Simulation summary

Q: What does r²SCAN give for SrCaCuGa (No. 160)?
A: The average volume per atom is 30.8 Å3/atom.

Q: What does r²SCAN+D3(BJ)-ATM+SOC give for Cu₂InGaTe₄ (No. 121) (ε_biax = +1.5% in the (001) plane)?
A: The average volume per atom is 28.8 Å3/atom.

Task: estimate the r²SCAN result for CuCdAlS₃ (No. 8).
Answer: average volume per atom 20.5 Å3/atom

Task: estimate the r²SCAN result for TaVSn (Imma).
Answer: average volume per atom 17.4 Å3/atom

Q: What does MACE-MPA-0 (machine-learned potential) give for InGa₆P₇ (No. 160)?
A: The average volume per atom is 21.7 Å3/atom.

Task: estimate the BLYP result for In₂GaAl₂P₅ (No. 119).
Answer: average volume per atom 24.0 Å3/atom

Task: estimate the PBEsol result for Pb₄ZnS₄Se (No. 160).
Answer: average volume per atom 30.7 Å3/atom

Task: estimate the rMS-RPBEl result for Rb₂HOBr (No. 11) ([001] axis strained uniaxially by -1%).
Answer: average volume per atom 30.6 Å3/atom

Q: What does PET-MAD-S 1.6 (machine-learned potential) give for Hf₂PbC MAX phase (ε_biax = -1.5% in the (0001) plane)?
A: The average volume per atom is 17.5 Å3/atom.

Task: estimate the PET-MAD-S 1.6 (machine-learned potential) result for Zn₂Sn₂As₃Sb (No. 5) (ε_biax = -0.8% in the (001) plane).
Answer: average volume per atom 26.5 Å3/atom

Q: What does r²SCAN give for ZrNi₅ (No. 65) ([010] axis strained uniaxially by -0.8%)?
A: The average volume per atom is 12.0 Å3/atom.

As measured, CaCN2 (R-3m) has a volume of 14.54 Å³/atom (diffraction).
Task: estimate the r²SCAN result for CaCN₂ (No. 194).
Answer: average volume per atom 14.6 Å3/atom

Q: What does PBEsol give for BeCdO2 (I-42d) (+2% uniaxial strain along [100])?
A: The average volume per atom is 10.4 Å3/atom.

Task: estimate the SOGGA11 result for In3Al4P7 (R3m).
Answer: average volume per atom 22.7 Å3/atom

Task: estimate the r²SCAN result for LiPbCl₃ (No. 6).
Answer: average volume per atom 29.0 Å3/atom

Q: What does r²SCAN give for BiInO₂S (No. 99)?
A: The average volume per atom is 18.4 Å3/atom.

Q: What does r²SCAN give for Sc3CoIn2 (P4/mmm)?
A: The average volume per atom is 20.1 Å3/atom.

Task: estimate the PET-OMat-S (machine-learned potential) result for BaMg2Se3 (Immm).
Answer: average volume per atom 27.1 Å3/atom

Task: estimate the MACE-MPA-0 (machine-learned potential) result for NaLa₂AgTe₄ (No. 10).
Answer: average volume per atom 33.6 Å3/atom

Q: What does PET-MAD-S 1.6 (machine-learned potential) give for Sn₂SiGe₅ (No. 8) (ε_biax = +3% in the (001) plane)?
A: The average volume per atom is 26.3 Å3/atom.

Task: estimate the r²SCAN result for CsLiPtF₆ (No. 149).
Answer: average volume per atom 17.8 Å3/atom

Task: estimate the LDA result for Zn₄S₃Te (No. 160) ([0001] axis strained uniaxially by -3%).
Answer: average volume per atom 20.3 Å3/atom

Q: What does r²SCAN give for Ba₄Li₃AgAs₄ (No. 44)?
A: The average volume per atom is 27.4 Å3/atom.

Q: What does PET-OMat-S (machine-learned potential) give for TaVB₄ (No. 191) (superlattice, 1/1 stacking)?
A: The average volume per atom is 8.5 Å3/atom.